SevenNet-0 (machine-learned potential) predicts that cubic InPO4 (space group #216) has a mean atomic volume of 22.9 A^3/atom. In experiments on InPO4 (Cmcm), the volume is 11.75 Å³/atom (diffraction).